DFT results

Crystal	Symmetry	Case	Theory	Remark	Result	observed
Ba2Au2Sn	Immm	-	DFT-PBEsol	without LO-TO splitting	highest zone-center phonon 108 cm⁻¹	-
LaCoC2	Amm2	-	DFT (LDA)	-	density of states within about 0.2 eV of the Fermi level 0.396 states/eV per atom; mean Fermi velocity 2.078 10⁵ m/s	-
ordered In0.25Ga0.25Al0.5Sb0.75As0.25	Cm	-	DFT (LDA)	-	calculated band gap 0.33 eV	-
CoSi	Pnma	-0.5% strain applied along the [010] axis	hybrid DFT (HSE06)	-	volume 11.1 Å³ per atom	-
Cd3SnSe4	I-42m	-	MACE-MPA-0 (machine-learned potential)	-	formation energy -0.50 eV per atom	-
ordered WS1.25Se0.75	P3m1	-	GFN1-xTB (tight binding)	doubtful: it relaxed to a cell whose proportions differ from the given one's by over 8%	volume 17.6 Å³ per atom	-
ordered BaZr0.5Ti0.5N2	P4mm	-	DFT (LDA)	-	elastic constant C33 139.2 GPa; elastic constant C44 34.68 GPa; Poisson's ratio (Hill average) 0.328; longitudinal speed of sound in a polycrystal 5.483 km/s; transverse speed of sound in a polycrystal 2.772 km/s; elastic Debye temperature 365.2 K	-
BaHg2	Imma	-	DFT-PBEsol	without LO-TO splitting	highest zone-center phonon 101 cm⁻¹	-
BaMgSi3	I-4m2	-	DFT-PBEsol	-	density of states within about 0.2 eV of the Fermi level 0.333 states/eV per atom; Drude plasma energy (mean over directions) 4.424 eV; Drude plasma energy (in the basal plane) 4.426 eV; Drude plasma energy (along c) 4.420 eV; resistivity times mean free path, ρλ (mean over directions) 18.93 10⁻¹⁶ Ω m²; resistivity times mean free path, ρλ (in the basal plane) 18.61 10⁻¹⁶ Ω m²	-
GeSi5	P3m1	under an applied pressure of 1 GPa	hybrid DFT (HSE06)	-	calculated smallest direct gap 2.242 eV	-
PbO2	Pnnm	-	DFT (r2SCAN)	-	volume 14.2 Å³ per atom	PbO2 (P42/mnm): volume = 13.87 Å³/atom (diffraction)
K2CsOBr	P4/mmm	-	DFT-PBEsol	-	shear modulus (Hill average) 11.58 GPa; Young's modulus (Hill average) 29.09 GPa; elastic constant C11 44.49 GPa; elastic constant C12 12.82 GPa; elastic constant C13 6.47 GPa	-